r2SCAN run on c-boron monoarsenide finished: V/N = 14 Å³/atom [experimental value: volume = 13.63 Å³/atom (diffraction)]
optB88-vdW run on CaPCl (space group I4mm) finished: V/N = 27 Å³/atom
PBEsol run on TaCrAlC (space group P-3m1), external pressure of 15 GPa finished: V/N = 12 Å³/atom
PET-OMat-S+D3(BJ) (machine-learned potential) run on TaVMo2O11 (space group R3m) finished: V/N = 15 Å³/atom
PBE run on Pd4InBi (space group P-6m2), external pressure of 8 GPa finished: V/N = 17 Å³/atom
rVV10 run on SnO (space group Pmn21), -1% biaxial strain in the (010) plane finished: V/N = 19 Å³/atom [experimental value: unstrained SnO (P4/nmm): volume = 17.48 Å³/atom (diffraction)]
PBEsol run on ordered Cd0.5Hg0.5Te (space group P3m1) finished: V/N = 34 Å³/atom
WC run on InScNP (space group P3m1) finished: V/N = 19 Å³/atom